Simulation summary

formula  space group  theory  result  measured
Hf2Si  I4/mcm  the Boltzmann equation for a metal (on r²SCAN's electron-phonon coupling, with PBEsol's spin-orbit correction)  conduction-electron mean free path at 300 K calculated with r2SCAN plus any correction for spin-orbit interaction 10.1 nm; ρph(300 K) from r2SCAN with any SOC correction 24.38 μΩ cm; 300 K resistivity of 8-nm-wide square nanowires from r2SCAN, corrected for spin-orbit interaction where applicable 23.0 μΩ cm; Drude relaxation time at 300 K (r2SCAN, with any spin-orbit correction) 16.6 fs; maximum-to-minimum directional resistivity ratio 2.39; phonon-limited electrical resistivity at 300 K in the lowest-resistivity direction 14.94 μΩ cm  -
SrPd2P2  I4/mmm  phonons alone in r²SCAN, at 300 K  conduction-electron mean free path at 300 K calculated with r2SCAN plus any correction for spin-orbit interaction 6.5 nm; resistivity due to electron-phonon scattering at 300 K 23.57 μΩ cm  -
PaZr  Pmmn  the Boltzmann equation for a metal (on r²SCAN's electron-phonon coupling, with PBEsol's spin-orbit correction)  conduction-electron mean free path at 300 K calculated with r2SCAN plus any correction for spin-orbit interaction 2.6 nm; ρph(300 K) from r2SCAN with any SOC correction 65.79 μΩ cm; 300 K resistivity of 8-nm-wide square nanowires from r2SCAN, corrected for spin-orbit interaction where applicable 61.4 μΩ cm; Drude relaxation time at 300 K (r2SCAN, with any spin-orbit correction) 8.8 fs; resistivity anisotropy ρ_max/ρ_min (r2SCAN, with any spin-orbit correction) 2.05; phonon-limited resistivity at 300 K along the most conductive direction (r2SCAN, with any spin-orbit correction) 52.32 μΩ cm  -
TaGe2 (tantalum digermanide)  P6_222  the Boltzmann equation for a metal (on r²SCAN's electron-phonon coupling, with PBEsol's spin-orbit correction)  conduction-electron mean free path at 300 K calculated with r2SCAN plus any correction for spin-orbit interaction 5.5 nm; resistivity due to electron-phonon scattering at 300 K 43.52 μΩ cm; 300 K resistivity of 8-nm-wide square nanowires from r2SCAN, corrected for spin-orbit interaction where applicable 56.6 μΩ cm; Drude relaxation time at 300 K (r2SCAN, with any spin-orbit correction) 7.8 fs; resistivity anisotropy ρ_max/ρ_min (r2SCAN, with any spin-orbit correction) 1.08; phonon-limited resistivity at 300 K along the most conductive direction (r2SCAN, with any spin-orbit correction) 41.33 μΩ cm  resistivity 70.5 μΩ cm (298 K)
β-elemental tin  -  the Boltzmann equation for a metal (on r²SCAN's electron-phonon coupling, with PBEsol's spin-orbit correction)  conduction-electron mean free path at 300 K calculated with r2SCAN plus any correction for spin-orbit interaction 8.6 nm; ρph(300 K) from r2SCAN with any SOC correction 11.26 μΩ cm; 300 K resistivity of 8-nm-wide square nanowires from r2SCAN, corrected for spin-orbit interaction where applicable 13.9 μΩ cm; Drude relaxation time at 300 K (r2SCAN, with any spin-orbit correction) 5.5 fs; maximum-to-minimum directional resistivity ratio 1.68; phonon-limited electrical resistivity at 300 K in the lowest-resistivity direction 9.74 μΩ cm  -
Sc2GeS  R-3m  phonons alone in r²SCAN, at 300 K  conduction-electron mean free path at 300 K calculated with r2SCAN plus any correction for spin-orbit interaction 14.1 nm; resistivity due to electron-phonon scattering at 300 K 25.82 μΩ cm  -
Cu3SiS4  I-42m  phonons alone in r²SCAN, at 300 K  conduction-electron mean free path at 300 K calculated with r2SCAN plus any correction for spin-orbit interaction 3.9 nm; resistivity due to electron-phonon scattering at 300 K 58.89 μΩ cm  -
Zr3Pd4Si4  Immm  phonons alone in r²SCAN, at 300 K  conduction-electron mean free path at 300 K calculated with r2SCAN plus any correction for spin-orbit interaction 16.4 nm; resistivity due to electron-phonon scattering at 300 K 47.36 μΩ cm  -
Na5Sn2  R-3m  the Boltzmann equation for a metal (on r²SCAN's electron-phonon coupling, with PBEsol's spin-orbit correction)  conduction-electron mean free path at 300 K calculated with r2SCAN plus any correction for spin-orbit interaction 10.9 nm; ρph(300 K) from r2SCAN with any SOC correction 34.84 μΩ cm; 300 K resistivity of 8-nm-wide square nanowires from r2SCAN, corrected for spin-orbit interaction where applicable 63.2 μΩ cm; electron momentum relaxation time at 300 K (Drude model) 17.9 fs; resistivity anisotropy ρ_max/ρ_min (r2SCAN, with any spin-orbit correction) 1.76; phonon-limited resistivity at 300 K along the most conductive direction (r2SCAN, with any spin-orbit correction) 29.82 μΩ cm  -
Sc3TlB  Pm-3m  the Boltzmann equation for a metal (on r²SCAN's electron-phonon coupling, with PBEsol's spin-orbit correction)  conduction-electron mean free path at 300 K calculated with r2SCAN plus any correction for spin-orbit interaction 2.6 nm; ρph(300 K) from r2SCAN with any SOC correction 100.25 μΩ cm; 300 K resistivity of 8-nm-wide square nanowires from r2SCAN, corrected for spin-orbit interaction where applicable 133.3 μΩ cm; Drude relaxation time at 300 K (r2SCAN, with any spin-orbit correction) 7.0 fs; resistivity anisotropy ρ_max/ρ_min (r2SCAN, with any spin-orbit correction) 1.00; phonon-limited resistivity at 300 K along the most conductive direction (r2SCAN, with any spin-orbit correction) 100.25 μΩ cm  -
Ti3Ta2C4  C2/m  the Boltzmann equation for a metal (on r²SCAN's electron-phonon coupling, with PBEsol's spin-orbit correction)  conduction-electron mean free path at 300 K calculated with r2SCAN plus any correction for spin-orbit interaction 7.4 nm; resistivity due to electron-phonon scattering at 300 K 34.23 μΩ cm; 300 K resistivity of 8-nm-wide square nanowires from r2SCAN, corrected for spin-orbit interaction where applicable 42.1 μΩ cm; Drude relaxation time at 300 K (r2SCAN, with any spin-orbit correction) 17.2 fs; resistivity anisotropy ρ_max/ρ_min (r2SCAN, with any spin-orbit correction) 2.21; phonon-limited resistivity at 300 K along the most conductive direction (r2SCAN, with any spin-orbit correction) 24.99 μΩ cm  -
Sc3TlO  Pm-3m  the Boltzmann equation for a metal (on r²SCAN's electron-phonon coupling, with PBEsol's spin-orbit correction)  conduction-electron mean free path at 300 K calculated with r2SCAN plus any correction for spin-orbit interaction 4.5 nm; resistivity due to electron-phonon scattering at 300 K 34.84 μΩ cm; 300 K resistivity of 8-nm-wide square nanowires from r2SCAN, corrected for spin-orbit interaction where applicable 47.5 μΩ cm; Drude relaxation time at 300 K (r2SCAN, with any spin-orbit correction) 12.0 fs; resistivity anisotropy ρ_max/ρ_min (r2SCAN, with any spin-orbit correction) 1.00; phonon-limited resistivity at 300 K along the most conductive direction (r2SCAN, with any spin-orbit correction) 34.84 μΩ cm  -
BaCu2Ga  R-3m  phonons alone in r²SCAN, at 300 K  conduction-electron mean free path at 300 K calculated with r2SCAN plus any correction for spin-orbit interaction 6.3 nm; ρph(300 K) from r2SCAN with any SOC correction 22.14 μΩ cm  -
Tb2Ni2In  Cmmm  phonons alone in r²SCAN, at 300 K  conduction-electron mean free path at 300 K calculated with r2SCAN plus any correction for spin-orbit interaction 7.4 nm; ρph(300 K) from r2SCAN with any SOC correction 20.09 μΩ cm  -
Nb3Ge2  P4/mbm  phonons alone in r²SCAN, at 300 K  conduction-electron mean free path at 300 K calculated with r2SCAN plus any correction for spin-orbit interaction 2.7 nm; ρph(300 K) from r2SCAN with any SOC correction 63.89 μΩ cm  -
Pd3Se4  R-3m  phonons alone in r²SCAN, at 300 K  conduction-electron mean free path at 300 K calculated with r2SCAN plus any correction for spin-orbit interaction 7.9 nm; ρph(300 K) from r2SCAN with any SOC correction 23.15 μΩ cm  -
Sn4As3  R-3m  the Boltzmann equation for a metal (on r²SCAN's electron-phonon coupling, with PBEsol's spin-orbit correction)  conduction-electron mean free path at 300 K calculated with r2SCAN plus any correction for spin-orbit interaction 8.1 nm; resistivity due to electron-phonon scattering at 300 K 24.77 μΩ cm; 300 K resistivity of 8-nm-wide square nanowires from r2SCAN, corrected for spin-orbit interaction where applicable 36.9 μΩ cm; Drude relaxation time at 300 K (r2SCAN, with any spin-orbit correction) 8.2 fs; resistivity anisotropy ρ_max/ρ_min (r2SCAN, with any spin-orbit correction) 2.06; phonon-limited resistivity at 300 K along the most conductive direction (r2SCAN, with any spin-orbit correction) 20.52 μΩ cm  resistivity 34 μΩ cm (single crystal, in the basal plane, 300 K, four-probe)
MoAlGe  P3_212  phonons alone in r²SCAN, at 300 K  conduction-electron mean free path at 300 K calculated with r2SCAN plus any correction for spin-orbit interaction 3.3 nm; resistivity due to electron-phonon scattering at 300 K 65.53 μΩ cm  -
TcRh  P-6m2  phonons alone in r²SCAN, at 300 K  conduction-electron mean free path at 300 K calculated with r2SCAN plus any correction for spin-orbit interaction 6.3 nm; ρph(300 K) from r2SCAN with any SOC correction 9.84 μΩ cm  -
MgZr4N5  I4/m  phonons alone in r²SCAN, at 300 K  conduction-electron mean free path at 300 K calculated with r2SCAN plus any correction for spin-orbit interaction 7.1 nm; ρph(300 K) from r2SCAN with any SOC correction 18.76 μΩ cm  -
Ta2AlC MAX phase  P6_3/mmc  the Boltzmann equation for a metal (on r²SCAN's electron-phonon coupling, with PBEsol's spin-orbit correction)  conduction-electron mean free path at 300 K calculated with r2SCAN plus any correction for spin-orbit interaction 9.3 nm; ρph(300 K) from r2SCAN with any SOC correction 15.99 μΩ cm; 300 K resistivity of 8-nm-wide square nanowires from r2SCAN, corrected for spin-orbit interaction where applicable 19.3 μΩ cm; electron momentum relaxation time at 300 K (Drude model) 13.0 fs; resistivity anisotropy ρ_max/ρ_min (r2SCAN, with any spin-orbit correction) 6.85; phonon-limited resistivity at 300 K along the most conductive direction (r2SCAN, with any spin-orbit correction) 11.44 μΩ cm  -
Sc2Hf3N4  P-3m1  the Boltzmann equation for a metal (on r²SCAN's electron-phonon coupling, with PBEsol's spin-orbit correction)  conduction-electron mean free path at 300 K calculated with r2SCAN plus any correction for spin-orbit interaction 4.8 nm; resistivity due to electron-phonon scattering at 300 K 53.39 μΩ cm; 300 K resistivity of 8-nm-wide square nanowires from r2SCAN, corrected for spin-orbit interaction where applicable 78.9 μΩ cm; Drude relaxation time at 300 K (r2SCAN, with any spin-orbit correction) 10.0 fs; resistivity anisotropy ρ_max/ρ_min (r2SCAN, with any spin-orbit correction) 1.08; phonon-limited resistivity at 300 K along the most conductive direction (r2SCAN, with any spin-orbit correction) 50.61 μΩ cm  -
NiAuSn2  P-3m1  the Boltzmann equation for a metal (on r²SCAN's electron-phonon coupling, with PBEsol's spin-orbit correction)  conduction-electron mean free path at 300 K calculated with r2SCAN plus any correction for spin-orbit interaction 10.9 nm; ρph(300 K) from r2SCAN with any SOC correction 11.75 μΩ cm; 300 K resistivity of 8-nm-wide square nanowires from r2SCAN, corrected for spin-orbit interaction where applicable 21.2 μΩ cm; electron momentum relaxation time at 300 K (Drude model) 10.7 fs; resistivity anisotropy ρ_max/ρ_min (r2SCAN, with any spin-orbit correction) 2.34; phonon-limited resistivity at 300 K along the most conductive direction (r2SCAN, with any spin-orbit correction) 9.51 μΩ cm  -
Pt3TlAs  P4mm  the Boltzmann equation for a metal (on r²SCAN's electron-phonon coupling, with PBEsol's spin-orbit correction)  conduction-electron mean free path at 300 K calculated with r2SCAN plus any correction for spin-orbit interaction 15.8 nm; resistivity due to electron-phonon scattering at 300 K 23.33 μΩ cm; 300 K resistivity of 8-nm-wide square nanowires from r2SCAN, corrected for spin-orbit interaction where applicable 45.4 μΩ cm; Drude relaxation time at 300 K (r2SCAN, with any spin-orbit correction) 24.1 fs; resistivity anisotropy ρ_max/ρ_min (r2SCAN, with any spin-orbit correction) 1.61; phonon-limited resistivity at 300 K along the most conductive direction (r2SCAN, with any spin-orbit correction) 20.39 μΩ cm  -
ScTe (scandium monotelluride)  P6_3/mmc  the Boltzmann equation for a metal (on r²SCAN's electron-phonon coupling, with PBEsol's spin-orbit correction)  conduction-electron mean free path at 300 K calculated with r2SCAN plus any correction for spin-orbit interaction 4.2 nm; ρph(300 K) from r2SCAN with any SOC correction 85.53 μΩ cm; 300 K resistivity of 8-nm-wide square nanowires from r2SCAN, corrected for spin-orbit interaction where applicable 95.2 μΩ cm; electron momentum relaxation time at 300 K (Drude model) 11.6 fs; resistivity anisotropy ρ_max/ρ_min (r2SCAN, with any spin-orbit correction) 2.07; phonon-limited resistivity at 300 K along the most conductive direction (r2SCAN, with any spin-orbit correction) 70.78 μΩ cm  -
HfZrN2  P4/mmm  the Boltzmann equation for a metal (on r²SCAN's electron-phonon coupling, with PBEsol's spin-orbit correction)  conduction-electron mean free path at 300 K calculated with r2SCAN plus any correction for spin-orbit interaction 4.6 nm; resistivity due to electron-phonon scattering at 300 K 15.20 μΩ cm; 300 K resistivity of 8-nm-wide square nanowires from r2SCAN, corrected for spin-orbit interaction where applicable 21.5 μΩ cm; Drude relaxation time at 300 K (r2SCAN, with any spin-orbit correction) 4.0 fs; resistivity anisotropy ρ_max/ρ_min (r2SCAN, with any spin-orbit correction) 1.00; phonon-limited resistivity at 300 K along the most conductive direction (r2SCAN, with any spin-orbit correction) 15.16 μΩ cm  -
tetradymite-type Hf2PTe2  R-3m  the Boltzmann equation for a metal (on r²SCAN's electron-phonon coupling, with PBEsol's spin-orbit correction)  conduction-electron mean free path at 300 K calculated with r2SCAN plus any correction for spin-orbit interaction 5.3 nm; resistivity due to electron-phonon scattering at 300 K 46.71 μΩ cm; 300 K resistivity of 8-nm-wide square nanowires from r2SCAN, corrected for spin-orbit interaction where applicable 47.8 μΩ cm; Drude relaxation time at 300 K (r2SCAN, with any spin-orbit correction) 8.0 fs; resistivity anisotropy ρ_max/ρ_min (r2SCAN, with any spin-orbit correction) 8.99; phonon-limited resistivity at 300 K along the most conductive direction (r2SCAN, with any spin-orbit correction) 32.87 μΩ cm  -
Cs3Ag7  Cmmm  phonons alone in r²SCAN, at 300 K  conduction-electron mean free path at 300 K calculated with r2SCAN plus any correction for spin-orbit interaction 8.5 nm; ρph(300 K) from r2SCAN with any SOC correction 50.32 μΩ cm  -
NaCd  Fd-3m  phonons alone in r²SCAN, at 300 K  conduction-electron mean free path at 300 K calculated with r2SCAN plus any correction for spin-orbit interaction 9.1 nm; ρph(300 K) from r2SCAN with any SOC correction 14.81 μΩ cm  -
ordered Sc1.5In0.5N  P6_3/mmc  phonons alone in r²SCAN, at 300 K  conduction-electron mean free path at 300 K calculated with r2SCAN plus any correction for spin-orbit interaction 9.6 nm; resistivity due to electron-phonon scattering at 300 K 17.75 μΩ cm  -
Sc4Ir7Si6  Im-3m  the Boltzmann equation for a metal (on r²SCAN's electron-phonon coupling, with PBEsol's spin-orbit correction)  conduction-electron mean free path at 300 K calculated with r2SCAN plus any correction for spin-orbit interaction 4.4 nm; resistivity due to electron-phonon scattering at 300 K 61.86 μΩ cm; 300 K resistivity of 8-nm-wide square nanowires from r2SCAN, corrected for spin-orbit interaction where applicable 84.9 μΩ cm; Drude relaxation time at 300 K (r2SCAN, with any spin-orbit correction) 13.0 fs; resistivity anisotropy ρ_max/ρ_min (r2SCAN, with any spin-orbit correction) 1.00; phonon-limited resistivity at 300 K along the most conductive direction (r2SCAN, with any spin-orbit correction) 61.86 μΩ cm  -
YZr2N3  I4/mmm  phonons alone in r²SCAN, at 300 K  conduction-electron mean free path at 300 K calculated with r2SCAN plus any correction for spin-orbit interaction 5.3 nm; ρph(300 K) from r2SCAN with any SOC correction 22.69 μΩ cm  -